Calculated properties

Experimentally, ScPO4 (I41/amd) has a volume of 10.43 Å³/atom (diffraction). With r²SCAN+rVV10, we obtain for zircon-type scandium(III) phosphate in #141 an average volume per atom of 10 Å3/atom.
When YPd2Sn (Fm-3m) is measured, the volume is 18.81 Å³/atom (diffraction). With PBEsol, we obtain for Heusler YPd2Sn an average volume per atom of 19 Å3/atom.
With r²SCAN, we obtain for Nb8InSb in P4/mmm an average volume per atom of 19 Å3/atom.
With r²SCAN, we obtain for rock-salt indium(II) selenide an average volume per atom of 25 Å3/atom.
Experimentally, V2O5 (Pmmn) has a volume of 12.91 Å³/atom (diffraction). Calculations on V2O5 in P4/n with r²SCAN+rVV10 yield an average volume per atom of 12 Å3/atom.
With r²SCAN, we obtain for Mg1 N2 Ta1 in #141 an average volume per atom of 10 Å3/atom.
Calculations on K2 Mo1 N12 Nb2 Si6 in #189 with r²SCAN yield an average volume per atom of 12 Å3/atom.
With r²SCAN, we obtain for F6 Mg1 Na1 Y1 in #143 an average volume per atom of 11 Å3/atom.
With LDA, we obtain for Ga1 P1 Ru2 in #4 an average volume per atom of 13 Å3/atom.
Calculations on Al4Rh2O9 in P63/mcm with HSE06 yield an average volume per atom of 10 Å3/atom.
With HSE06+D3, we obtain for Al1 Au1 Sn1 Te4 in #82 an average volume per atom of 30 Å3/atom.
Calculations on Li1 Mo1 Nb1 S4 in #10 with HSE06+D3 yield an average volume per atom of 16 Å3/atom.
With rev-vdW-DF2, we obtain for I3 P1 Sb2 Te3 in #157 an average volume per atom of 35 Å3/atom.
Calculations on S4 Sr1 Tb2 in #62 with r²SCAN+rVV10 yield an average volume per atom of 24 Å3/atom.
As measured, OsO2 (P42/mnm) has a volume of 10.75 Å³/atom (diffraction). With r²SCAN, we obtain for OsO2 in P42/mnm an average volume per atom of 11 Å3/atom.
With r²SCAN, we obtain for As2 Cd1 In2 Li2 P2 Zn1 in #42 an average volume per atom of 22 Å3/atom.
With vdW-DF-cx, we obtain for In5 Sn1 Te6 in #164 an average volume per atom of 30 Å3/atom.
Calculations on MgVSiO4 in Imma with r²SCAN+U yield an average volume per atom of 10 Å3/atom.
Calculations on As14 P2 Si9 Te4 Zn10 in #5 with r²SCANh yield an average volume per atom of 22 Å3/atom.
Calculations on Er1 In1 O3 in #185 with r²SCAN yield an average volume per atom of 14 Å3/atom.
With r²SCAN+rVV10, we obtain for In6SnS8 in Fm-3m an average volume per atom of 22 Å3/atom.
With HSE06, we obtain for As1 Cl2 Cs1 F2 in #63 an average volume per atom of 35 Å3/atom.
Calculations on Ir1 Re7 in #194 with r²SCAN yield an average volume per atom of 15 Å3/atom.
When HfV2O7 (Pa-3) is measured, the volume is 16.77 Å³/atom (diffraction). With r²SCAN+U+rVV10, we obtain for HfV2O7 in R-3 an average volume per atom of 16 Å3/atom.
With r²SCAN, we obtain for β-copper(I) antimonide an average volume per atom of 15 Å3/atom.
Calculations on PtSiS in P213 with HSE06 yield an average volume per atom of 16 Å3/atom.
Measurements on AuCd (Pmma) find a volume of 18.27 Å³/atom (diffraction). Calculations on B19 AuCd with r²SCAN yield an average volume per atom of 19 Å3/atom.
With HSE06+D3, we obtain for Ag1 As3 Si2 in #36 an average volume per atom of 21 Å3/atom.
Calculations on MgAl2HfN4 in Pc with HSEsol yield an average volume per atom of 12 Å3/atom.
With r²SCAN, we obtain for Sn1 V1 Zr1 in #139 an average volume per atom of 20 Å3/atom.
With r²SCAN, we obtain for Hf2Pt2InSb in I-42d an average volume per atom of 21 Å3/atom.
With HSE06, we obtain for silicon sesquitelluride (Si2Te3) in #147 an average volume per atom of 41 Å3/atom.